Computed values

When Nb4Se3S5 in Cm is calculated with HSE06+D3(BJ), the heat of formation is -1.1 eV/atom. We ran HSE06 on a (0 1 0) slab of monoclinic CdHgMg₂Se₄ in Cm (10.7 Å thick) and found that its valence band maximum below the vacuum level is 6.4 eV. We ran PBEsol on a neutral Ga-on-P antisite (Ga_P) in tetragonal Ga₅PSb₄ in I4̄ (40-atom supercell, referenced to the pure elements) (remark: doubtful) and found that its ΔEf is 1.4 eV. When GaB4As2P2Sb in P1 is calculated with r2SCAN, the hole effective mass (harmonic mean over directions) is 0.244 mₑ and the energy relative to the composition-weighted average of GaB₄P₄Sb and GaB₄As₄Sb in their I4̄ forms is 2.811 meV per atom. When a neutral In vacancy (V_In) in tetragonal In₂Pd₅Sc in I4/mmm (32-atom supercell, referenced to the pure elements) is calculated with r2SCAN, the ΔEf is 1.2 eV. We ran r2SCAN on F substituting for N (next to 2 Hf, 3 Nb and 1 Zr) in HfZrNb2N4 in C2/m (6.25% F) and found that its unit-cell edge length a is 10.58 angstrom, its length of lattice vector b is 3.188 angstrom, its cell length c is 5.525 angstrom, its average distance from the dopant site to its 6 nearest neighbors is 2.480 angstrom and its change in average atomic volume is 1.423 %. We ran r2SCAN+SOC on a neutral Sn vacancy (V_Sn) in trigonal Au₃In₄Sn₂ in P3̄m1 (36-atom supercell, referenced to the pure elements) (remark: doubtful: it includes the strain energy of another functional's geometry) and found that its ΔEf is 0.6 eV. We ran PET-OMat-S (machine-learned potential) on rhombohedral Co₄MnTe₆ in R3̄ (remark: not the ground state) and found that its volume per atom is 20 A^3/atom. We ran r2SCAN on a Nb dopant on a Pt site (Nb_Pt) in L12-ordered Fe₃Pt (sublattice concentration 1/8) and found that its near-Fermi-level density of states (DOS, window half-width ≈ 0.4 eV) is 0.884 states/eV per atom, its spin polarization near the Fermi level is -65.46 %, its net spin magnetisation per cell is 71.85 μB and its largest local spin magnetic moment μ_spin is 3.066 μB. When a Mn dopant on a Cu site (Mn_Cu) (site 1 of 2) in tetragonal AsCu₃S₄ (sublattice concentration 1/12) is calculated with HSE06, the net spin magnetisation per cell is 4.221 μB and the largest local spin magnetic moment μ_spin is 4.323 μB. When a Ba dopant on a Sr site (Ba_Sr) in tetragonal CuO₂Sr (sublattice concentration 1/8) is calculated with TM, the near-Fermi-level density of states (DOS, window half-width ≈ 0.4 eV) is 0.193 states/eV per atom. We ran GAM on a Ge dopant on an Al site (Ge_Al) (site 2 of 2) in tetragonal Al₃InSc₁₂ in P4/mmm (sublattice concentration 1/6) (remark: doubtful: it includes the strain energy of another functional's geometry) and found that its substitution energy E_sub is -0.3 eV. We ran HSE06 on neutral interstitial Li (Liᵢ) in hexagonal trilithium arsenide (Li₃As) in P6₃/mmc (supercell of 24 atoms) (remark: doubtful) and found that its computed largest gap near EF is 0.638 eV, its net spin magnetisation per cell is 0.500 μB and its largest local spin magnetic moment μ_spin is 0.012 μB. When tetragonal Mg₂S₄SeZn₃ in I4̄m2 is calculated with PBEsol, the wavenumber of the lowest-lying optical phonon at the Brillouin zone centre (negative if imaginary) is 53.24 cm⁻¹. We ran PBEsol on a (1 1 0) slab of tetragonal Cd₂PoS in I4̄2d (8.9 Å thick) and found that its γ_surf is 0.3 J/m^2. We ran r2SCAN+SOC on a Pd dopant on a Pt site (Pd_Pt) (site 2 of 2) in triclinic As₂PtSi₃ in P1 (sublattice concentration 1/6) and found that its computed largest gap near EF is 0.384 eV and its computed electronic gap between occupied and empty levels is 0.384 eV. When a (101) slab of Au₄Fe (≈8-Å-thick layer, film plane {551} in the underlying cubic frame) is calculated with PBEsol, the near-Fermi-level density of states (DOS, window half-width ≈ 0.2 eV) is 0.632 states/eV per atom, the spin polarization near the Fermi level is -43.45 % and the largest local spin magnetic moment μ_spin is 3.069 μB. We ran HSE06 on a (1 0 0) slab of orthorhombic zinc monoselenide (ZnSe) in Pmmn (8.0 Å thick) and found that its mean nearest-neighbor separation is 2.419 angstrom, its height difference between the highest and lowest nuclei in the film is 6.410 angstrom and its min. internuclear distance is 2.394 angstrom. When Si substituting for Ga (6-fold site) in Ca3Cu2Ga9 in Immm (11.1% Si) is calculated with r2SCAN, the near-Fermi-level density of states (DOS, window half-width ≈ 0.4 eV) is 0.291 states/eV per atom. We ran PBEsol on a (112̄0) slab of hafnium(III) nitride (HfN) (thickness of about 8 Å, with substitution of the outermost Hf by Zr) and found that its near-Fermi-level density of states (DOS, window half-width ≈ 0.2 eV) is 0.367 states/eV per atom. We ran PBEsol on a (1 1 0) slab of tetragonal AlGa₄Ni₅ in P4/mmm (6.1 Å thick) and found that its γ_surf is 1.4 J/m^2. We ran LDA on a Nb dopant on a Ti site (Nb_Ti) in monoclinic BaS₄Ti in C2/c (sublattice concentration 1/8) and found that its net spin magnetisation per cell is 1 μB and its largest local spin magnetic moment μ_spin is 0.482 μB. When a (1 0 0) slab of tetragonal CoNi₂Pt in I4̄m2 (7.2 Å thick) is calculated with HSE06 (remark: doubtful: it includes the strain energy of another functional's geometry), the γ_surf is 1.7 J/m^2. We ran r2SCAN+rVV10 on a (1 0 0) slab of tetragonal FeRu₃Sc₄ in I4/mmm (11.2 Å thick) and found that its near-Fermi-level density of states (DOS, window half-width ≈ 0.2 eV) is 0.617 states/eV per atom and its largest local spin magnetic moment μ_spin is 3.154 μB. When the (10-10) surface of RhPt2Ga2 in P-3m1 (10.7 Å film) is calculated with mTASK, the near-Fermi-level density of states (DOS, window half-width ≈ 0.2 eV) is 0.245 states/eV per atom. When a two-dimensional crystal of monoclinic Br₆SnZr in C2/m (2 layers thick) is calculated with GLLB-SC (remark: doubtful), the hole effective mass (harmonic mean over directions) is 0.335 mₑ. When cubic CaF₈Mg₃ in Pm3̄m is calculated with r2SCAN (remark: doubtful: the cell and its end members may not have kept one structure), the energy relative to the composition-weighted average of CaF₂ and MgF₂ in their Fm3̄m forms is 46.17 meV per atom. We ran PBEsol+U+D3(BJ) on monoclinic CuLi₅O₄ in C2/m and found that its electron band mass is 1.11 mₑ. When a neutral interstitial C atom (Cᵢ) in tetragonal AlGa₅Sn in P4/mmm (supercell of 28 atoms) is calculated with r2SCAN+SOC, the near-Fermi-level density of states (DOS, window half-width ≈ 0.4 eV) is 0.393 states/eV per atom. We ran HSE06 on a (1 0 1) slab of tetragonal Ge₃Nb₄Ti in I4/mcm (4.5 Å thick) and found that its near-Fermi-level density of states (DOS, window half-width ≈ 0.2 eV) is 0.585 states/eV per atom. When a neutral interstitial N atom (Nᵢ) in tetragonal AgIn₂Sc₃ in P4/mmm (supercell of 24 atoms) is calculated with HSE06, the near-Fermi-level density of states (DOS, window half-width ≈ 0.4 eV) is 0.485 states/eV per atom. We ran HSE06 on tetragonal Ba₃In₂O₆ in I4/mmm and found that its computed energy band gap is 2.1 eV. As measured, it has a band gap of 2.8 eV (tetragonal, powder).